Within PET-MAD-S 1.6 (machine-learned potential), orthorhombic SrZrO₃ in Cmcm, no. 63 (at a pressure of 5 GPa) is found to have a mean atomic volume of 13.5 Å³/atom. When SrZrO3 (Pnma) at ambient pressure is measured, the volume is 13.79 Å³/atom (diffraction).

A two-dimensional (2D) nanosheet of Ga₂Te₃ was studied in PBEsol+D3, where its calculated band gap equals 0.18 eV.

Within MACE-MPA-0 (machine-learned potential), tetragonal KBaAgHfS₄ in P4̄2c, no. 112 is found to have a heat of formation of -1.29 eV per atom.

In2Ga3P3Sb2 in R3m was studied in r2SCAN, where its cell parameter a equals 4.166 Å, its c-axis lattice parameter equals 51.53 Å, its calculated density equals 4.986 g/cm³ and its avg. NN distance rNN equals 2.495 Å.

pyrite-type GeN₂ in Pa3̄, no. 205 (-2% [111] uniaxial strain) was studied in evGW@r2SCAN, where its onset energy of strong light absorption (abs. coeff. 10/μm) equals 5.467 eV, its R at 589 nm equals 16.98 %, its RI at 589 nm equals 2.401, its 589 nm extinction coefficient equals 0.000, its RI at 193 nm equals 2.929 and its 193 nm extinction coefficient equals 0.385.

Within PET-OMat-S (machine-learned potential), hexagonal CoIn₈ in P6̄2m, no. 189 (ε_biax = +1.5% in the (0001) plane) is found to have an E_strained − E_unstrained of 1.218 meV/atom and a half-trace of the in-plane stress tensor (compression negative) of 0.440 GPa.

monoclinic Cl in P2₁/c, no. 14 was studied in rev-vdW-DF2, where its calculated density equals 2.220 g/cm³, its avg. NN distance rNN equals 2.058 Å, its cell parameter a equals 3.911 Å, its unit-cell parameter b equals 3.990 Å, its c-axis lattice parameter equals 7.695 Å and its conventional unit cell angle β equals 118.0 °. When Cl2 (orthorhombic, Cmce) is measured, the density is 2030 kg/m³, or 2.03 g/cm³.

orthorhombic U₃O₈ in Cmmm, no. 65 was studied in MS1 (remark: doubtful), where its calculated band gap equals 0.00 eV. Experimentally, U3O8 (Amm2) has a band gap of 1.89 eV (film, UV-vis spectroscopy).